Simulation summary

We ran r²SCAN on HgZn5Se6 (Pm) (+1% biaxial strain in the (001) plane) and found that its cell parameter a is 7.118 Å, its b lattice parameter is 4.099 Å, its c is 9.908 Å, its theoretical density is 5.752 g/cm3, its nearest-neighbor distance averaged over all atoms is 2.471 Å and its minimum first-shell distance around Hg is 2.635 Å.

We ran PBE+D3(BJ) on NbWS4 (P-6m2, No. 187) and found that its cell parameter a is 3.225 Å, its c is 11.99 Å, its theoretical density is 6.229 g/cm3 and its nearest-neighbor distance averaged over all atoms is 2.435 Å.

When Au2AgSn (Amm2, No. 38) is calculated with r²SCAN, the cell parameter a is 4.683 Å, the theoretical density is 13.49 g/cm3 and the nearest-neighbor distance averaged over all atoms is 2.879 Å.

When InCu3O2 (R-3m, No. 166) (-1.6% biaxial strain parallel to (0001)) is calculated with PBEsol, the cell parameter a is 5.649 Å, the c is 9.912 Å, the theoretical density is 6.138 g/cm3, the nearest-neighbor distance averaged over all atoms is 1.942 Å, the minimum first-shell distance around In is 2.450 Å and the longest In–neighbour distance in the first coordination sphere is 2.450 Å.

When thortveitite-type In2Ge2O7 (C2/m) is calculated with PBE, the cell parameter a is 6.756 Å, the b lattice parameter is 8.949 Å, the c is 5.005 Å, the theoretical density is 5.476 g/cm3, the nearest-neighbor distance averaged over all atoms is 1.837 Å and the β (conventional cell) is 102.6 °. Measurements on it find a = 6.647, b = 8.773, c = 4.918 Å (300 K, X-ray diffraction, on the paper's own axes).

When CuAsSe2 (P-4m2, No. 115) is calculated with PBEsol, the cell parameter a is 4.395 Å, the c is 4.623 Å, the theoretical density is 5.513 g/cm3 and the nearest-neighbor distance averaged over all atoms is 2.459 Å.

When Ti2TaCu3 (P3m1, No. 156) (at a pressure of 15 GPa) is calculated with PBEsol, the cell parameter a is 2.635 Å, the c is 13.06 Å, the theoretical density is 9.885 g/cm3 and the nearest-neighbor distance averaged over all atoms is 2.573 Å.

When Tb4CoP (P4/mcc, No. 124) is calculated with PBE, the cell parameter a is 6.777 Å and the c is 6.288 Å.

When Ti3V2Ge3 (P6_3/mcm, No. 193) (under uniaxial strain of +1.6% in the [0001] direction) is calculated with r²SCAN, the cell parameter a is 7.418 Å, the c is 5.113 Å, the theoretical density is 6.317 g/cm3, the nearest-neighbor distance averaged over all atoms is 2.558 Å, the minimum first-shell distance around V is 2.556 Å and the longest V–neighbour distance in the first coordination sphere is 2.616 Å.

When PtNiSi2 (Pmc2_1, No. 26) is calculated with PBE, the cell parameter a is 3.475 Å, the b lattice parameter is 5.861 Å, the c is 5.409 Å, the theoretical density is 9.344 g/cm3, the nearest-neighbor distance averaged over all atoms is 2.338 Å and the minimum first-shell distance around Si is 2.317 Å.

When CoNiAl2 (P4/mmm) (at 12 GPa) is calculated with LDA, the cell parameter a is 2.750 Å, the c is 5.585 Å, the theoretical density is 6.748 g/cm3, the nearest-neighbor distance averaged over all atoms is 2.389 Å, the minimum first-shell distance around Ni is 2.404 Å and the longest Ni–neighbour distance in the first coordination sphere is 2.404 Å.

We ran PBE on cubic AlP and found that its cell parameter a is 5.508 Å, its theoretical density is 2.304 g/cm3 and its nearest-neighbor distance averaged over all atoms is 2.385 Å. Experimentally, it has a = 5.463 Å (zincblende, 300 K) and a density of 2.4 g/cm³ (cubic, 300 K).

We ran PBE on BaSrTi2O6 (Fm-3m, No. 225) and found that its cell parameter a is 7.969 Å, its theoretical density is 5.470 g/cm3 and its nearest-neighbor distance averaged over all atoms is 2.157 Å.

We ran PBE on B5N2P3 (Imm2, No. 44) and found that its cell parameter a is 2.970 Å, its b lattice parameter is 14.79 Å, its c is 4.216 Å, its theoretical density is 3.138 g/cm3 and its nearest-neighbor distance averaged over all atoms is 1.720 Å.

We ran PBEsol on fcc Cu and found that its cell parameter a is 3.578 Å, its theoretical density is 9.217 g/cm3, its nearest-neighbor distance averaged over all atoms is 2.530 Å and its smallest separation between any copper atom and another atom is 2.530 Å. In experiments on it, a = 3.61 Å (fcc, 298 K) and the density is 8.9 g/cm³ (fcc, 298 K).

We ran rev-vdW-DF2 on 3R-WS2 (at a pressure of 0.5 GPa) and found that its cell parameter a is 3.169 Å, its c is 18.38 Å, its theoretical density is 7.730 g/cm3, its nearest-neighbor distance averaged over all atoms is 2.415 Å and its smallest separation between any tungsten atom and another atom is 2.415 Å. Measurements on WS2 (3R, R3m) at ambient pressure find a density of 7.73 g/cm³. Measurements on WS2 (R3m) at ambient pressure find a = 3.158, c = 18.49 Å (diffraction).

When SnMoS3Se (P3m1, No. 156) is calculated with rev-vdW-DF2, the cell parameter a is 3.518 Å, the c is 11.83 Å, the theoretical density is 5.104 g/cm3 and the nearest-neighbor distance averaged over all atoms is 2.531 Å.

We ran PBEsol on TaNb3P4 (C2) and found that its cell parameter a is 4.694 Å, its b lattice parameter is 11.28 Å, its c is 4.694 Å, its theoretical density is 7.800 g/cm3, its nearest-neighbor distance averaged over all atoms is 2.515 Å and its β (conventional cell) is 90.09 °.

When Cu2ZnSnO4 (P-3m1) (at 4 GPa) is calculated with LDA, the cell parameter a is 3.155 Å, the c is 11.34 Å, the theoretical density is 6.370 g/cm3, the nearest-neighbor distance averaged over all atoms is 1.855 Å, the minimum first-shell distance around Sn is 2.139 Å and the longest Sn–neighbour distance in the first coordination sphere is 2.139 Å.

When MoReS3Se (P3m1, No. 156) (under uniaxial strain of +1.5% in the [1-100] direction) is calculated with PBE+D3(BJ), the cell parameter a is 3.172 Å, the c is 12.27 Å, the theoretical density is 7.161 g/cm3, the nearest-neighbor distance averaged over all atoms is 2.416 Å, the minimum first-shell distance around Re is 2.360 Å and the longest Re–neighbour distance in the first coordination sphere is 2.586 Å.

We ran r²SCAN on GePb3C3Sn (Pmm2) and found that its cell parameter a is 3.782 Å, its b lattice parameter is 7.932 Å, its c is 5.523 Å, its theoretical density is 8.508 g/cm3 and its nearest-neighbor distance averaged over all atoms is 2.330 Å.

When PbNi2O3 (Cmmm, No. 65) is calculated with r²SCAN, the cell parameter a is 3.720 Å, the b lattice parameter is 11.66 Å, the c is 3.729 Å, the theoretical density is 7.652 g/cm3, the nearest-neighbor distance averaged over all atoms is 2.000 Å and the minimum first-shell distance around Ni is 1.868 Å.

We ran PBEsol on In3Ga2PAs4 (R3m, No. 160) and found that its cell parameter a is 4.155 Å, its c is 51.05 Å, its theoretical density is 5.316 g/cm3 and its nearest-neighbor distance averaged over all atoms is 2.513 Å.

We ran PBE on GeSb2S4 (I-4m2, No. 119) (at a pressure of 1.5 GPa) and found that its cell parameter a is 5.458 Å, its c is 10.79 Å, its theoretical density is 4.593 g/cm3, its nearest-neighbor distance averaged over all atoms is 2.699 Å, its minimum first-shell distance around S is 2.675 Å and its longest S–neighbour distance in the first coordination sphere is 2.729 Å.